intermetallic LaFeCo (Imma) was studied in GGA-PBEsol (remark: doubtful: it relaxed to a cell whose proportions differ from the given one's by over 8%), where its formation energy equals 0.01 eV/atom.
karrooite (MgTi2O5) (Cmcm) (+5.4% shear strain between [010] and [100]) was studied in r²SCAN, where its mean distance to the nearest neighbour equals 1.889 Å, its shortest distance from O to its first shell of neighbours equals 1.812 Å and its longest distance from O to its first shell of neighbours equals 2.193 Å.
intermetallic CuAuSn (I4/mmm) (+2.4% [100] uniaxial strain) was studied in r²SCAN, where its theoretical band gap equals 0.00 eV.
Within rev-vdW-DF2, lead cadmium selenide (PbCdSe₂) (Pmmn) is found to have a density of 6.762 g/cm³, a mean distance to the nearest neighbour of 2.776 Å, a lattice constant a of 4.368 Å, a lattice constant b of 4.454 Å, a lattice constant c of 12.05 Å and a mean distance from the Cd site to its 4 nearest neighbours of 2.741 Å.
Within OFR2, intermetallic NbRu₂Ni (P4/mmm) (remark: doubtful: it includes the strain energy of another functional's geometry) is found to have a formation energy of -0.22 eV/atom.
Measurements on Ag2Cu2O3 (I41/amd) at ambient pressure find a volume of 13.22 Å³/atom (diffraction). Within r²SCAN, silver copper oxide (Ag₂Cu₂O₃) (I4₁/amd) (at p = 3 GPa) is found to have a volume of 12.9 Å³/atom.
Within DD-RSH-CAM, ordered MgSe₀.₁₂₅Te₀.₈₇₅ (Fmm2) (+0.75% equibiaxial strain in (100)) is found to have a theoretical band gap of 3.43 eV.
Within r²SCAN, LaFeCN (P4/nmm) (at p = 20 GPa) is found to have a density of states within about 0.2 eV of the Fermi level of 0.358 states/eV per atom.
potassium silver chloride (K₂AgCl) (Cmcm) was studied in GGA-PBEsol, where its bulk modulus equals 14 GPa.
C₂₂H₁₀Cl₄N₂ (P1̄) (at p = 3 GPa) was studied in HSE06+D3, where its lattice constant a equals 6.820 Å, its lattice constant b equals 8.280 Å, its lattice constant c equals 8.436 Å, its density equals 1.824 g/cm³, its mean distance to the nearest neighbour equals 1.233 Å and its shortest distance from C to its first shell of neighbours equals 1.080 Å.
Within SevenNet-0 (machine-learned potential), manganese mercury oxide (Mn₄HgO₅) (I4/m) (remark: without LO-TO splitting) is found to have a highest zone-center phonon frequency of 519 cm-1.
ordered Sn₂CTe₀.₅Se₀.₅ (P6̄m2) (at p = 3 GPa) was studied in HSE, where its density of states within about 0.2 eV of the Fermi level equals 0.293 states/eV per atom.
Within GGA-PBEsol, intermetallic Zn₂PtSn (Cmc2₁) is found to have a volume of 17.6 Å³/atom.
Within r2SCAN+D3(BJ), 4Hc-tantalum diselenide (strained +2.25% in shear between [112̄0] and [0001]) is found to have a density of states within about 0.4 eV of the Fermi level of 0.635 states/eV per atom, an energy relative to the unstrained cell of 0.435 meV/atom and a shear stress of 0.281 GPa.
intermetallic Ti₃WAlCo (Amm2) was studied in r²SCAN, where its net magnetic moment equals 0.12 μB/atom.
Within optPBE-vdW, NiAlCl6 (C2/m) (+4.5% biaxial strain in the (100) plane) is found to have a net magnetic moment of 0.12 μB/atom.
A sheet of ordered W₀.₅Mo₀.₅S₁.₅Se₀.₅ (+2% in-plane uniaxial strain perpendicular to the shortest lattice vector, other dimensions fixed) was studied in PET-OMat-S (machine-learned potential) (remark: without LO-TO splitting), where its highest zone-center phonon frequency equals 425 cm-1.
SrScAgTe3 (C2/m) was studied in r²SCAN, where its volume equals 30.3 Å³/atom.
titanium niobium tin arsenide (TiNbSn₂As₂) (P4mm) (+3% equibiaxial strain in (001)) was studied in r²SCAN, where its lattice constant a equals 3.949 Å, its lattice constant c equals 8.010 Å, its density equals 7.021 g/cm³, its mean distance to the nearest neighbour equals 2.708 Å, its shortest distance from Nb to its first shell of neighbours equals 2.700 Å and its longest distance from Nb to its first shell of neighbours equals 2.991 Å.
Cd3Zn2STe4 (R3m) was studied in PET-OMAD-S (machine-learned potential), where its bulk modulus equals 45 GPa.
Within r²SCAN, intermetallic HfFeGa₂ (Cmcm) is found to have a density of states within about 0.2 eV of the Fermi level of 0.411 states/eV per atom, a spin polarisation near the Fermi level of -49.50 % and a largest spin moment on one atom of 2.106 μB.
Within GGA-PBEsol, Sr₂CdGeN (P2₁/m) is found to have a volume of 24.2 Å³/atom.
Within HSE, MoPt2 (Immm) (+2% biaxial strain in the (010) plane) is found to have a density of states within about 0.2 eV of the Fermi level of 0.483 states/eV per atom, a mean Fermi velocity of 6.219 10⁵ m/s, an energy relative to the unstrained cell of 14.51 meV/atom and a mean in-plane stress, positive in tension of 7.539 GPa.
PtI2Br (C2/c) (+2% biaxial strain in the (001) plane) was studied in r²SCAN, where its volume equals 34.3 Å³/atom.